- MgY<sub>3</sub>N (Pm-3m): r2SCAN (remark: without LO-TO splitting) highest zone-center phonon 328 cm⁻¹
- Ba4As2HBr (R-3m): DSH calculated smallest direct gap 2.575 eV
- ordered In<sub>0.75</sub>Ga<sub>0.25</sub>N (Pm): PET-MAD-S 1.6+D3(BJ) (machine-learned potential) (remark: without LO-TO splitting) highest zone-center phonon 631 cm⁻¹
- carborundum (SiC) (P-4m2): GFN1-xTB (tight binding) volume 11.3 Å³ per atom; vs lab value: SiC (R3m): volume = 10.33 Å³/atom (diffraction)
- YMoGe (P4/nmm): LDA magnetic moment 0.00 μB per atom
- Y2PtAu (P4/mmm): r2SCAN formation energy -1.11 eV per atom
- W2NbSi6 (Fmmm): HSE06 density of states within about 0.2 eV of the Fermi level 0.225 states/eV per atom
- ScGaAl2N4 (Cm), -3% uniaxial strain along [001]: r2SCAN volume 11.5 Å³ per atom
- ordered Cd<sub>0.25</sub>Mg<sub>0.75</sub>S<sub>0.5</sub>Te<sub>0.5</sub> (Pm), biaxially strained by +1.5% in the (001) plane: HSE06 calculated smallest direct gap 1.907 eV
- Fe<sub>6</sub>BSi<sub>2</sub> (P-62m): HISS calculated band gap 0.00 eV
- spinel zinc gallium oxide (Fd-3m), -1.5% uniaxial deformation along [111], cell otherwise fixed: r2SCAN energy relative to the unstrained cell 2.619 meV/atom, uniaxial stress, positive in tension -5.462 GPa
- La<sub>2</sub>SrSnO<sub>6</sub> (R-3): LDA electron effective mass 0.49 electron masses
- BaB2ZrS3O3 (P1): r2SCAN formation energy -2.21 eV per atom
- B7P2Bi3Sb2 (R3m), at 2.5 GPa: r2SCAN lattice constant a 3.623 Å, lattice constant c 62.31 Å, density 7.091 g/cm³, mean distance to the nearest neighbour 2.144 Å, shortest distance from Bi to its first shell of neighbours 2.265 Å, longest distance from Bi to its first shell of neighbours 2.373 Å
- TaRh<sub>2</sub>Al<sub>3</sub> (P4/mmm): r²SCAN+rVV10+SOC calculated band gap 0.00 eV
- LaMo2Si2C (P4/mmm): LDA density of states within about 0.2 eV of the Fermi level 0.487 states/eV per atom
- ordered Sr<sub>0.5</sub>Ca<sub>0.5</sub>LiP (P-3m1): PBEsol volume 20.0 Å³ per atom
- SnZn<sub>3</sub>Se<sub>4</sub> (R3m): CAM-B3LYP calculated band gap 3.37 eV
- MgAl2Se4 (I-42m), +1.5% biaxial strain in the (001) plane: PET-OMAD-S (machine-learned potential) energy relative to the unstrained cell 2.645 meV/atom, mean in-plane stress, positive in tension 1.126 GPa
- Ti<sub>3</sub>Ni<sub>3</sub>GeSi<sub>2</sub> (P-62m), at the lattice parameters of Ti<sub>3</sub>Pd<sub>3</sub>GeSi<sub>2</sub>: r2SCAN density of states within about 0.2 eV of the Fermi level 0.575 states/eV per atom
- Ag<sub>2</sub>LaAs<sub>2</sub> (P-3m1): PBEsol resistivity times mean free path, ρλ (in the basal plane) 15.03 10⁻¹⁶ Ω m², resistivity times mean free path, ρλ (along c) 13.60 10⁻¹⁶ Ω m², Poisson's ratio (Hill average) 0.379, longitudinal speed of sound in a polycrystal 3.828 km/s, transverse speed of sound in a polycrystal 1.688 km/s, elastic Debye temperature 201.3 K
- LiClF<sub>2</sub> (P6<sub>3</sub>/mmc): LDA lowest optical phonon at the zone centre (negative if imaginary) -67.00 cm⁻¹
- MgPt<sub>6</sub>Sn (P4/mmm): PBEsol bulk modulus 223 GPa
- BeCu<sub>2</sub>SiTe<sub>4</sub> (I-4): r2SCAN electron effective mass 0.24 electron masses
- Rh4Sn3Pb5 (P-43m), -1.2% uniaxial strain along [110]: r2SCAN energy relative to the unstrained cell 0.297 meV/atom, uniaxial stress, positive in tension -0.399 GPa
- Ca<sub>2</sub>AlGaO<sub>5</sub> (Cm): SCAN+rVV10 volume 11.7 Å³ per atom
- Ru<sub>7</sub>Rh (P-6m2): WC calculated band gap 0.00 eV
- ordered Ba<sub>0.25</sub>Sr<sub>0.75</sub>O (Pm-3m), biaxially strained by +2% in the (001) plane: PBEsol lowest optical phonon at the zone centre (negative if imaginary) 40.23 cm⁻¹
- CaTlInBr<sub>3</sub>Cl (Cm): evGW0@r²SCAN calculated band gap 4.78 eV
- Rb<sub>2</sub>NaAgTiS<sub>4</sub> (C222): MACE-MPA-0+D3(BJ) (machine-learned potential) (remark: without LO-TO splitting) highest zone-center phonon 395 cm⁻¹
- Rb5NaC2O6F2 (Pm): LDA (remark: doubtful: it includes the strain energy of another functional's geometry) formation energy -2.24 eV per atom
- BaAu2P4 (Fddd), -1% biaxial strain in the (010) plane: PET-MAD-S 1.6 (machine-learned potential) volume 23.2 Å³ per atom; vs lab value: unstrained BaAu2P4 (Fddd): volume = 22.54 Å³/atom (293 K, diffraction)